Within GFN1-xTB (tight binding), PtTiS2Se2 in P-3m1 (remark: doubtful: it relaxed to a cell whose proportions differ from the given one's by over 8%) is found to have a volume of 18 A^3/atom. Within DFT-r2SCAN, InMnNb2 in P4/mmm ((001)-plane biaxial strain: -0.5%) is found to have a volume of 17 A^3/atom. Experiment gives CO2 (Pa-3) at ambient pressure a volume of 14.82 Å³/atom (150 K, diffraction). Within SevenNet-l3i5+D3(BJ) (machine-learned potential), CO2 in P42/mnm (P = 2 GPa) is found to have a volume of 12 A^3/atom. Within TM, Cd5S4Se in I4/m (+1% uniaxial strain along [001]) is found to have a volume of 21 A^3/atom. Within WC, CuLaGe in P-6m2 ((0001)-plane biaxial strain: +0.75%) is found to have a volume of 22 A^3/atom. Within DFT-r2SCAN, CuAg2VS3Se in Cm is found to have a volume of 25 A^3/atom. CSe2 in Cmce (P = 1 GPa) was studied in rVV10, where its volume equals 26 A^3/atom. Within DFT-HSE06, Zn4Ag3CuLi in Imm2 ((010)-plane biaxial strain: +1.5%) is found to have a volume of 16 A^3/atom. In experiments on Au2MgF8 (P21/c), the volume is 14.02 Å³/atom (diffraction). Within DFT (LDA), Au2MgF8 in I422 is found to have a volume of 13 A^3/atom. spinel Co2NiS4 ((001)-plane biaxial strain: -2%) was studied in PET-MAD-S 1.6 (machine-learned potential), where its volume equals 14 A^3/atom. Fe9Ge in C2/m (+0.8% axial strain in the [001] direction) was studied in MACE-MPA-0 (machine-learned potential), where its volume equals 12 A^3/atom. Within DFT-r2SCAN, InMg2SbO6 in R3 (-1% axial strain in the [0001] direction) is found to have a volume of 11 A^3/atom. Within DFT-r2SCAN, PbSr4O5 in I4 is found to have a volume of 17 A^3/atom. As measured, InAs (F-43m) at ambient pressure has a volume of 27.79 Å³/atom (diffraction). Within DFT-PBEsol, rock-salt InAs in Fm-3m (at 3 GPa) is found to have a volume of 22 A^3/atom. As measured, GeBr4 (P21/c) at ambient pressure has a volume of 34.68 Å³/atom (93 K, diffraction). GeBr4 in I-42m (P = 3 GPa) was studied in r2SCAN+D3(BJ), where its volume equals 28 A^3/atom. AgCdF3 in Pm-3m was studied in DFT-r2SCAN, where its volume equals 16 A^3/atom.